Computed values

Formula & Space group & System & Theory & Remark & Result & observed \\
\hline
tetragonal Eu1 Ir2 Ti2 & I4/mmm, no. 139 & on the lattice of CaTi2Ir2 & DFT-HSE06 & - & DOS near E$_{F}$ (about ±0.2 eV) 0.594 states/eV per atom; electron spin polarization in an energy window around E$_{F}$ 43.39 %; largest local spin magnetic moment μ$_{spin}$ 6.952 Bohr magnetons & - \\
dhcp Pd & P6$_{3}$/mmc, no. 194 & - & DFT-HSE06 & - & DOS near E$_{F}$ (about ±0.2 eV) 1.560 states/eV per atom; mean magnitude of the group velocity on the Fermi surface 2.962 10⁵ m/s & - \\
hexagonal F1 La1 Te1 & P6$_{3}$/mmc, no. 194 & - & DFT-PBEsol & - & elastic stiffness c13 42.51 GPa; elastic stiffness c33 114.2 GPa; elastic stiffness c44 45.79 GPa; ν (Hill average) 0.269; polycrystalline longitudinal sound velocity 4.401 km s⁻¹; speed of sound (shear waves, polycrystal) 2.474 km s⁻¹ & - \\
Heusler NbRu$_{2}$Al & - & -0.8% uniaxial strain along [001] & DFT-PBEsol & - & average volume per atom 14 Å3/atom & unstrained NbRu2Al (Fm-3m): volume = 14.43 Å³/atom (diffraction) \\
tetragonal Pd4 Ti1 & I4/m, no. 87 & on the lattice of TiCu4 & HSEsol & - & DOS near E$_{F}$ (about ±0.2 eV) 0.611 states/eV per atom & - \\
tetragonal Ga1 Ta3 & P4/mmm, no. 123 & - & r²SCAN+SOC & doubtful & mean magnitude of the group velocity on the Fermi surface 3.837 10⁵ m/s & - \\
hexagonal Cu5 In1 & P-62m, no. 189 & - & HISS & - & theoretical energy gap 0.0 eV & - \\
PbSnSeTe & R3m & - & PET-MAD-S 1.6 (machine-learned potential) & - & ΔE$_{f}$ -0.5 eV per atom & - \\